Computed values

We ran PBE on sphalerite-type cadmium(II) telluride and found that its V/N is 35.9 Å³/atom. Measurements on it find a volume of 34.01 Å³/atom (diffraction).
We ran PET-OMAD-S+D3(BJ) (machine-learned potential) on LaCuOTe (lanthanum copper oxytelluride) (P4/nmm) (remark: doubtful: it relaxed to a cell whose proportions differ from the given one's by over 8%) and found that its V/N is 18.6 Å³/atom.